How well do first-principles methods describe C6H18F4O2P2Si (P21/c)?

Volume
- calculated, r²SCAN+rVV10: 8.77 Å³/atom
- measured: 9.30 Å³/atom (120 K, diffraction)